First-principles data

Within DFT-PBEsol, indium monoselenide (InSe) (space group Pnnm) is found to have a volume of 25.5 Å³/atom. the niobium nickel silicide NbNiSi (space group F-43m) was studied in DFT (LDA), where its volume equals 14.5 Å³/atom. TiHfCN (space group P4/mmm) (-1% biaxial strain in the (001) plane) was studied in DFT-PBEsol (remark: without LO-TO splitting), where its top optical phonon equals 636 cm-1. Li2O6TeZr (space group R3) (+1.6% (0001) biaxial strain) was studied in SevenNet-0 (machine-learned potential), where its energy relative to the unstrained cell equals 3.590 meV/atom and its mean in-plane stress, positive in tension equals 3.149 GPa. Within DFT-PBE, C2SiW (space group P3m1) (uniaxial strain ∥ [11-20]: -1.5%, transverse dimensions constant) is found to have a density of states within about 0.4 eV of the Fermi level of 0.333 states/eV per atom. the iron niobium sulfide FeNbS4 (space group P2/m) was studied in DFT-r2SCAN, where its net moment equals 0.18 μB/atom. Within MACE-MPA-0 (machine-learned potential), the sodium tantalum niobium oxide Na2TaNbO6 (space group P4/mmm) is found to have an elastic Debye temperature of 608.2 K. the hafnium zirconium titanium oxide Hf2ZrTiO8 (space group C222) was studied in DFT (LDA) (remark: doubtful: it includes the strain energy of another functional's geometry), where its energy of formation equals -3.90 eV/atom. GeTi2SnO6 (space group P4/mmm) was studied in MACE-MPA-0 (machine-learned potential), where its shear modulus (Hill average) equals 69.29 GPa, its Young's modulus (Hill average) equals 182.8 GPa, its elastic constant C11 equals 278.5 GPa, its elastic constant C12 equals 118.8 GPa, its elastic constant C13 equals 111.0 GPa and its elastic constant C33 equals 278.8 GPa. GaAlN2 (space group Pmc21) (-1% uniaxial strain along [010]) was studied in PW91, where its calculated smallest direct gap equals 3.083 eV. Within PBE+U, the cesium nickel fluoride Cs3NiF5 (space group P4/mbm) is found to have an energy of formation of -2.60 eV/atom. the indium gallium oxide In3GaO6 (space group R3) was studied in DFT-PBE, where its lattice constant a equals 5.455 Å, its lattice constant c equals 14.45 Å, its density equals 6.827 g/cm³, its mean distance to the nearest neighbour equals 2.077 Å, its shortest distance from Ga to its first shell of neighbours equals 1.997 Å and its longest distance from Ga to its first shell of neighbours equals 2.116 Å. AuITe2 (space group Pmma) was studied in DFT-r2SCAN, where its longest distance from I to its first shell of neighbours equals 4.094 Å. the barium zirconium tin oxide Ba2ZrSnO6 (space group P4/mmm) (-0.5% uniaxial strain parallel to [100]) was studied in rigid-ion Morse (force field), where its volume equals 14.4 Å³/atom. gadolinium hexaboride (GdB6) (space group Pm-3m) (under an applied pressure of 2.5 GPa) was studied in DFT (LDA), where its largest spin moment on one atom equals 6.666 μB. Experimentally, GdB6 (Pm-3m) at ambient pressure has an ordered moment of 6.9 μB (for Gd, neutron diffraction). Within DFT (LDA), lutetium oxide (Lu2O3) (space group R-3c) is found to have a calculated band gap of 3.92 eV. Measurements on Lu2O3 (Ia-3) find a band gap of 5.79 eV (optical spectra). the chromium cobalt oxide CrCoO3 (space group R3c) was studied in PET-OMat-S (machine-learned potential) (remark: not the ground state), where its shear modulus (Hill average) equals 116.2 GPa, its Young's modulus (Hill average) equals 290.6 GPa, its elastic constant C11 equals 340.6 GPa, its elastic constant C12 equals 123.8 GPa, its elastic constant C13 equals 130.0 GPa and its elastic constant C33 equals 302.1 GPa. Within PET-MAD-S 1.6 (machine-learned potential), the tungsten carbide WC2 (space group P6222) is found to have an energy of formation of 1.23 eV/atom. Ba2PbO4 (space group Pbam) (on the lattice of Sr2PbO4) was studied in PBE0@PBE, where its calculated smallest direct gap equals 3.942 eV. the copper tantalum oxide CuTa3O8 (space group Pmmn) was studied in PW91, where its calculated band gap equals 0.41 eV. Within GFN1-xTB (tight binding), the molybdenum zirconium sulfide MoZrS4 (space group Cmmm) (under an applied pressure of 2 GPa) is found to have a volume of 20.5 Å³/atom. Within DFT-PBE, the molybdenum germanide MoGe (space group P213) (-1% (001) biaxial strain) is found to have a volume of 15.4 Å³/atom. An atomically thin sheet of SeTeW was studied in DFT-PBE, where its calculated smallest direct gap equals 1.363 eV. the zirconium titanium sulfide ZrTiS4 (space group P-3m1) was studied in DFT (LDA), where its bulk modulus equals 46 GPa.